DFT results

SiGe (Imm2) | GFN1-xTB (tight binding) | average volume per atom 23.1 Å3/atom
Cl6 Cs2 Pt1 (Fm-3m, cubic), uniaxial strain ∥ [001]: -1.5% | PBE | average volume per atom 32.8 Å3/atom [expt.: unstrained Cl6 Cs2 Pt1 (Fm-3m): volume 29.35 Å³/atom (diffraction)]
zirconium molybdenum iridium silicide ZrMoIr$_2$Si$_2$ (Pmc2$_1$), at 8 GPa | r2SCAN | longest Zr–X distance (X = first-shell neighbor) 3.383 Å | volume change -2.992 %
HfZr3C2N2 (Cm), -4.5% biaxial strain in the (001) plane, other dimensions held | LDA | average nearest-neighbour interatomic distance 2.185 Å | min. C–1NN distance 2.175 Å | longest C–X distance (X = first-shell neighbor) 2.271 Å
SnHfS$_2$Te$_2$, nanosheet, uniaxial strain ε$_{yy}$ = +1.5%, y in-plane and ⊥ shortest lattice vector | PBEsol | electronic density of states near the Fermi level (within about 0.2 eV) 0.255 states/eV per atom | σ$_{2D}$ (uniaxial, tensile positive) 0.657 N/m
GeSi$_3$ (P3m1), -1.2% equibiaxial strain in (0001) | GLLB-SC | CBM effective mass 0.28 m0
Ge$_2$SSe, nanosheet, both in-plane lattice constants changed by +1% | PBEsol | harmonic average of the effective mass of holes over crystal directions 0.207 m0 | strain energy 1.417 meV/atom | mean in-plane 2D stress (positive = tensile) 0.652 N/m
Hf4CN3 (Pm-3m), +1% biaxial strain in the (001) plane | r2SCAN | average volume per atom 11.9 Å3/atom